Within HSE06, orthorhombic SrPbTi2O6 (Pmm2) (remark: doubtful: the step to a band edge, which was taken from another method's bands, may not hold here) is found to have a computed largest gap near E_F of 3.845 eV and a computed HOMO-LUMO gap of 3.845 eV. Experimentally, Pb0.5Sr0.5TiO3 (alloy) has an optical gap of 3.55 eV (film).

α-MgCl2 (R-3m) was studied in LAK, where its computed largest gap near E_F equals 6.690 eV and its computed HOMO-LUMO gap equals 6.690 eV. In experiments on MgCl2 (R-3m), the band gap is 7.5 eV (estimated from Cl K X-ray emission and absorption spectra).

cubic C (Fd-3m) was studied in HSEsol, where its computed largest gap near E_F equals 5.282 eV and its computed HOMO-LUMO gap equals 5.282 eV. In the lab, C (Fd-3m) shows a band gap of 5.5 eV (diamond, bulk).

Within PBE, orthorhombic Ta2O5 (Cmmm) is found to have a computed largest gap near E_F of 2.162 eV and a computed HOMO-LUMO gap of 2.162 eV. Experimentally, Ta2O5 (phase not stated) has a band gap of 4.2 eV (300 K).

Within r2SCAN, a substitutional P impurity at the Ge site (PGe) in orthorhombic GeSi3 (Pmma) (25% P-doped) is found to have a computed largest gap near E_F of 0.653 eV and a computed HOMO-LUMO gap of 0.000 eV.

cadmoselite (CdSe) was studied in PBE, where its computed largest gap near E_F equals 0.539 eV and its computed HOMO-LUMO gap equals 0.539 eV. In the lab, CdSe (P63mc) shows a band gap of 1.7 eV (hexagonal).

A neutral vacancy on the O sublattice (VO) (next to 2 Ge, 2 O and 1 Ti) in orthorhombic Ge2ZrTiO8 (C222) (periodic cell with 36 atoms) was studied in BLYP, where its computed largest gap near E_F equals 1.618 eV and its computed HOMO-LUMO gap equals 1.618 eV.

Within HSE06@PBE, a substitutional S impurity at the Se site (SSe) (site 2 of 3) in trigonal Hf2ZrSe6 (P-3m1) (substituted fraction x = 1/24) is found to have a computed largest gap near E_F of 0.945 eV and a computed HOMO-LUMO gap of 0.945 eV.

A neutral Cl interstitial in Li6ZnCl8 (Fm-3m) (30-atom cell) was studied in PBE0@PBE (remark: doubtful), where its computed largest gap near E_F equals 2.908 eV.

N substituting for P (site 1 of 2) in Ga3PAs2 (P3m1) (1 in 6) was studied in HSE06, where its computed largest gap near E_F equals 0.584 eV and its computed HOMO-LUMO gap equals 0.584 eV.

A substitutional W impurity at the Mo site (WMo) in scheelite-type PbMoO4 (substituted fraction x = 1/4) was studied in AM05, where its computed largest gap near E_F equals 2.737 eV and its computed HOMO-LUMO gap equals 2.737 eV.

Within mBJ, a substitutional Ta impurity at the Hf site (TaHf) (site 1 of 2) in orthorhombic Hf3ZrO8 (Amm2) (substituted fraction x = 1/6) is found to have a computed largest gap near E_F of 4.167 eV and a computed HOMO-LUMO gap of 0.965 eV.

Within mBJ, a substitutional Bi impurity at the Ge site (BiGe) in rhombohedral Mg2SnGeO6 (R3) (substituted fraction x = 1/4) (remark: doubtful) is found to have a computed largest gap near E_F of 1.952 eV.

SnSi4C5 (I-4m2) was studied in PBEsol+D3, where its computed largest gap near E_F equals 1.030 eV and its computed HOMO-LUMO gap equals 1.030 eV.

Within r²SCAN+D3(BJ), RbAu3Se2 (P-3m1) is found to have a computed largest gap near E_F of 1.656 eV and a computed HOMO-LUMO gap of 1.656 eV.

monoclinic Ge3SiO8 (C2) was studied in vdW-DF2, where its computed largest gap near E_F equals 3.739 eV and its computed HOMO-LUMO gap equals 3.739 eV.

monoclinic Ge2Si3O10 (C2) was studied in PBE, where its computed largest gap near E_F equals 4.423 eV and its computed HOMO-LUMO gap equals 4.423 eV.

A substitutional Ga impurity at the Zn site (GaZn) (site 2 of 2) in orthorhombic Mg2Zn3O5 (Imm2) (substituted fraction x = 1/9) was studied in PBEsol, where its computed largest gap near E_F equals 1.231 eV and its computed HOMO-LUMO gap equals 0.000 eV. Measurements on Zn0.6Mg0.4O (alloy, wurtzite, P63mc) find an optical gap of 4.35 eV (film, 298 K, approximate, excitonic absorption edge, barrier layers, optical transmittance).

As substituting for S in WMoS2Te2 (P-6m2) (1 in 8) was studied in HSE06, where its computed largest gap near E_F equals 0.579 eV and its computed HOMO-LUMO gap equals 0.000 eV.

Within HSE06@PBE, cubic Cs2SiF6 (Fm-3m) is found to have a computed largest gap near E_F of 9.376 eV and a computed HOMO-LUMO gap of 9.376 eV.

O substituting for N (next to 1 Al and 3 In) in In3AlN4 (Pm) (1 in 16) was studied in r²SCAN+D4, where its computed largest gap near E_F equals 0.561 eV and its computed HOMO-LUMO gap equals 0.000 eV.

α-cristobalite SiO2 (P41212) was studied in PBE+D3(BJ), where its computed largest gap near E_F equals 5.673 eV and its computed HOMO-LUMO gap equals 5.673 eV. When SiO2 (phase not stated) is measured, the band gap is 9.0 eV (indirect).

A neutral Sn-on-Ge antisite in Sn2GeSi5 (P-42m) (32-atom cell) was studied in HSE06@PBE, where its computed largest gap near E_F equals 0.864 eV and its computed HOMO-LUMO gap equals 0.864 eV.

Cd2SSe (P3m1) was studied in HSE06@PBE, where its computed largest gap near E_F equals 1.550 eV and its computed HOMO-LUMO gap equals 1.550 eV.